Computed values

crystal & symmetry & functional & remark & result & lab value \\
\hline
hexagonal-diamond Ge & P63/mmc & r²SCAN & without LO-TO splitting & top zone-centre optical mode 295 cm⁻¹ & highest zone-centre phonon = 299 cm⁻¹ (4-layer polytype, powder, Raman) \\
monoclinic intermetallic Cu8InSn2 & C2/m & HSE & - & mean atomic volume 14.9 Å3/atom & - \\